{"formula": "monoclinic Sc6IrRh3Cu2", "sg": "Cm, #8", "xc": "SevenNet-0 (machine-learned potential)", "incompressibility [GPa]": 125}
{"formula": "tetragonal ordered Hf0.5Zr0.5TaSi", "sg": "I4mm, #107", "xc": "DFT (PBEsol)", "second-order elastic constant C33 [GPa]": 351.8, "second-order elastic constant C44 [GPa]": 88.48, "νH": 0.324}
{"formula": "BaSrLa2Co4O10", "sg": "I4/mmm", "xc": "DFT (PBEsol)", "remark": "doubtful", "V/N [A^3/atom]": 12}
{"formula": "monoclinic Y4SiPTe2", "sg": "P2/m, #10", "case": "arsenic replacing silicon, 1 out of 4", "xc": "DFT-LDA", "density of states within about 0.4 eV of the Fermi energy [states/eV per atom]": 0.313}
{"formula": "orthorhombic ordered Mg0.5Zn0.5Se", "sg": "Pmn21, #31", "xc": "DFT (r2SCAN)", "me* [m_0]": 0.17}
{"formula": "V6Au", "sg": "R-3", "case": "(10-10) surface, 9.7 Å film", "xc": "DFT (r2SCAN)", "density of states within about 0.2 eV of the Fermi energy [states/eV per atom]": 1.116}
{"formula": "hexagonal Y2Ni2Te", "sg": "P-6m2, #187", "xc": "r2SCAN+rVV10", "density of states within about 0.2 eV of the Fermi energy [states/eV per atom]": 1.095}
{"formula": "monoclinic In10N2AsP3Sb4", "sg": "Pm, #6", "xc": "DFT (r2SCAN)", "density of states within about 0.4 eV of the Fermi energy [states/eV per atom]": 0.102}
{"formula": "Al4TeS3", "sg": "Pm-3m", "xc": "r2SCAN-L", "V/N [A^3/atom]": 19}
{"formula": "rhombohedral Co4Cu", "sg": "R-3m, #166", "case": "(10-11) surface plane, 8.5 Å thick film", "xc": "DFT-LDA", "total magnetic moment per atom [μB per atom]": 1.3}
{"formula": "monoclinic Ti4Co3IrGe4", "sg": "Pm, #6", "xc": "hybrid DFT (HSE06)", "density of states within about 0.4 eV of the Fermi energy [states/eV per atom]": 0.447, "excess enthalpy over a mechanical mixture of Pnma TiIrGe and Pnma TiCoGe [meV/atom]": 5.983}
{"formula": "tetragonal LaAg6Al2", "sg": "P4/mmm, #123", "xc": "hybrid DFT (HSE06)", "density of states within about 0.4 eV of the Fermi energy [states/eV per atom]": 0.369}
{"formula": "L12 Ni3Fe", "sg": "Pm-3m, #221", "case": "rhenium replacing nickel, 1 out of 24", "xc": "hybrid DFT (HSE06)", "remark": "doubtful", "total magnetization of the cell [μB]": 45.89}
{"formula": "rock-salt TiN", "sg": "Fm-3m", "case": "Ni substituting for Ti, 1 in 16", "xc": "PBEsol+DMFT", "largest long-lived d-shell local moment in the paramagnetic state [μB]": 1.766, "instantaneous d-shell moment (maximum over sites) [μB]": 1.853}
{"formula": "cubic PdIn", "sg": "Pm-3m, #221", "case": "manganese replacing palladium, 1 out of 16", "xc": "DFT (PBEsol)", "ΔE_sub [eV]": 1.7}
{"formula": "orthorhombic TaMoSe3Te", "sg": "Pmm2, #25", "case": "iron replacing molybdenum (next to 4 Se and 2 Te), 12.5% Fe-doped", "xc": "hybrid DFT (HSE06)", "spin polarization ratio near the Fermi energy [%]": 5.00, "total magnetization of the cell [μB]": 2.081, "max. atomic spin moment ms [μB]": 2.966}
{"formula": "tetragonal NbV4Mn5", "sg": "P4/mmm, #123", "xc": "DFT (PBEsol)", "lowest Γ-point phonon frequency excluding acoustic modes (imaginary reported as negative) [1/cm]": 72.19}
{"formula": "trigonal Hf3Co2NiSi3", "sg": "P3m1, #156", "case": "(11-20) surface plane, 7.9 Å thick film", "xc": "BEEF-vdW", "remark": "doubtful: it includes the strain energy of another functional's geometry", "surface energy γ [J m⁻²]": 1.8}
{"formula": "La3GaC", "sg": "C2/m", "xc": "DFT (PBEsol)", "theoretical bandgap [eV]": 0.0}
{"formula": "orthorhombic Sr3GeO", "sg": "Pnma, #62", "xc": "DFT (r2SCAN)", "V/N [A^3/atom]": 26, "lab value": "volume = 25.73 Å³/atom (diffraction)"}
{"formula": "monoclinic ordered CuAlSe1.5Te0.5", "sg": "C2, #5", "case": "bismuth replacing selenium (site 2 of 2), 1 out of 12", "xc": "hybrid DFT (HSE06)", "theoretical width of the largest electronic gap close to EF [eV]": 1.257, "theoretical gap between the highest occupied and lowest unoccupied levels [eV]": 0.000}
{"formula": "InGa2Al5N8", "sg": "C222", "case": "neutral H interstitial, 32-atom cell", "xc": "DFT (r2SCAN)", "maximum displacement of a host atom from its unrelaxed position [angstrom]": 0.246}
{"formula": "tetragonal ordered Ga0.5Al0.5Bi", "sg": "I-42d, #122", "case": "(110) surface plane, 6.7 Å thick film", "xc": "PET-OMat-S (machine-learned potential)", "surface energy γ [J m⁻²]": 0.3}
{"formula": "hexagonal Mn4ZnN3", "sg": "P63/mmc, #194", "case": "cadmium replacing zinc, 16.7% Cd-doped", "xc": "DFT (r2SCAN)", "density of states within about 0.4 eV of the Fermi energy [states/eV per atom]": 0.471, "spin polarization ratio near the Fermi energy [%]": 14.28, "total magnetization of the cell [μB]": 86.94, "max. atomic spin moment ms [μB]": 3.562}
{"formula": "tetragonal CoNi3Cu4", "sg": "P4mm, #99", "case": "neutral antisite copper on the cobalt sublattice, 32 atoms/cell", "xc": "DFT (r2SCAN)", "mean outward relaxation of the nearest neighbours around the defect [angstrom]": 0.008, "maximum displacement of a host atom from its unrelaxed position [angstrom]": 0.026}
{"formula": "hexagonal Ca2MgRh3", "sg": "P63/mmc, #194", "case": "(10-10) surface plane, 4.7 Å thick film", "xc": "r2SCAN+rVV10", "surface energy γ [J m⁻²]": 1.4}
{"formula": "Mg3Sc2SiO8", "sg": "Cm", "case": "Cu substituting for Mg (site 1 of 3), 1 in 6", "xc": "DFT (r2SCAN)", "ΔE_sub [eV]": 4.9}
{"formula": "orthorhombic MgTeMoO6", "sg": "P21212, #18", "case": "2D form, thickness of 2 layers", "xc": "optB88-vdW", "E_vac − E_VBM [eV]": 8.1}
{"formula": "orthorhombic TaIrSi", "sg": "Pnma, #62", "case": "bismuth replacing iridium, 1 out of 8", "xc": "optB86b-vdW", "remark": "doubtful: it includes the strain energy of another functional's geometry", "ΔE_sub [eV]": 6.7}
{"formula": "TaAu", "case": "(101)-oriented film, approximately 8 Å thick, {221} in cubic notation, with copper replacing the outermost gold", "xc": "WC", "theoretical bandgap [eV]": 0.0}
{"formula": "orthorhombic ordered Ta0.25Nb0.75W", "sg": "Pmmm, #47", "case": "molybdenum replacing tungsten (next to 8 Nb), 25% Mo-doped", "xc": "DFT (r2SCAN)", "a [angstrom]": 3.225, "lattice parameter b [angstrom]": 4.560, "unit-cell edge length c [angstrom]": 9.121, "average of the 8 shortest interatomic distances from the doping site [angstrom]": 2.791, "per-atom volume change ΔV/V0 [%]": -0.188}
{"formula": "tetragonal BaMgAl3", "sg": "I-4m2, #119", "case": "indium replacing magnesium, 1 out of 9", "xc": "DFT (PBEsol)", "density of states within about 0.4 eV of the Fermi energy [states/eV per atom]": 0.347}